Simulation summary

| Compound | Space group | Case | Functional | Calculated smallest valence-to-conduction band gap at the same k-point [eV] | measured |
|---|---|---|---|---|---|
| CaGe3S4 | #6 | (010) plane strained biaxially by +2.4%, remaining dimensions unchanged | evGW0@r²SCAN | 1.239 | - |
| FeSi-type RuSi | P213 | -2% biaxial strain in the (111) plane | PBEsol | 0.262 | unstrained RuSi (P213): band gap 0.31 eV (activated resistivity) |